C14H9I in Pnma, no. 62, at a pressure of 3 GPa; HSE06+D3(BJ); computed lowest direct bandgap 3.220 eV
GdAgSe2 in I41md, no. 109, at a pressure of 3 GPa; DFT-PBEsol; lattice constant a 5.625 Å; c-axis lattice parameter 11.42 Å; crystal density 7.777 g/cm3; average nearest-neighbor distance ⟨dNN⟩ 2.813 Å; minimum distance from Ag to its nearest neighbors 2.813 Å; d_max from Ag to its first coordination shell 2.874 Å; vs measured: GdAgSe2 (tetragonal, AgYbS2 type, I41md) at ambient pressure: density = 7.03 g/cm³ (X-ray)
Ir2Pb in Pnma, no. 62; DFT-PBEsol; DOS near EF (about ±0.4 eV) 0.680 states/eV per atom; isotropic shear modulus μ (Hill approximation) 52.16 GPa; Young's modulus (Voigt–Reuss–Hill average) 143.1 GPa; Poisson's ratio (Hill) 0.371; vL (polycrystal) 3.629 km s⁻¹; polycrystalline transverse sound velocity 1.641 km s⁻¹
ordered GeHgS0.5Te1.5 in P4/mmm, no. 123, constrained to the Ge2Sn2STe3 lattice; DFT-HSE06; computed VBM–CBM gap 0.00 eV
BaSi2 in P6/mmm; DFT-r2SCAN; lattice constant a 4.118 Å; c-axis lattice parameter 5.116 Å; crystal density 4.277 g/cm3; average nearest-neighbor distance ⟨dNN⟩ 2.749 Å; vs measured: a = 4.39, c = 4.83 Å (diffraction); BaSi2 (orthorhombic BaSi2 type, Pnma): density = 3.68 g/cm³
Hg3STe2 in C2, no. 5, C2 site ordering, fraction of unlike pairs = 48%; MS0 (remark: doubtful: it includes the strain energy of another functional's geometry); energy relative to the C2 ordering with 38% unlike pairs 6.466 meV atom⁻¹
Pb4H6Cl10Si4 in P-1, at 1.5 GPa; GLLB-SC (remark: doubtful); directionally averaged hole effective mass (harmonic mean) 6.114 m_e
TiZn2Al5 in C2/m, no. 12, +2% (010) biaxial strain; DFT-HSE06; computed VBM–CBM gap 0.00 eV
In7P4As3 in R3m, no. 160, R3m site ordering, fraction of unlike pairs = 29%; MS0; mean atomic volume 27.1 Å³ per atom
V2Pd3Pt3 in Fmmm, no. 69; DFT-HSE06; vL (polycrystal) 4.872 km s⁻¹; polycrystalline transverse sound velocity 2.628 km s⁻¹; ΘD (elastic) 355.7 K
Li2SrCrO4 in I-42m, no. 121; DFT-r2SCAN; formation enthalpy -2.46 eV per atom
gamma-MgH2 in Pbcn, -1.6% uniaxial strain along [010]; DFT (LDA); computed lowest direct bandgap 3.289 eV
C4H8N2O4 in C2/m, no. 12, applied [100]–[010] shear of +1.2%; DD-RSH-CAM; computed VBM–CBM gap 7.12 eV
Fe2Pt2MnNi2 in C2/m, no. 12; DFT-PBEsol; mean Mn-site bond distance (CN = 12) 2.600 Å
C14H8N2 in P21, no. 4, at a pressure of 1.5 GPa; PBEsol+D3(BJ) (remark: doubtful: this method may have relaxed the cell to another structure than the given one); directionally averaged hole effective mass (harmonic mean) 2.204 m_e
SnSi4O9 in C2, at 1.5 GPa; DFT-PBEsol (remark: doubtful); average electron effective mass 1.52 m_e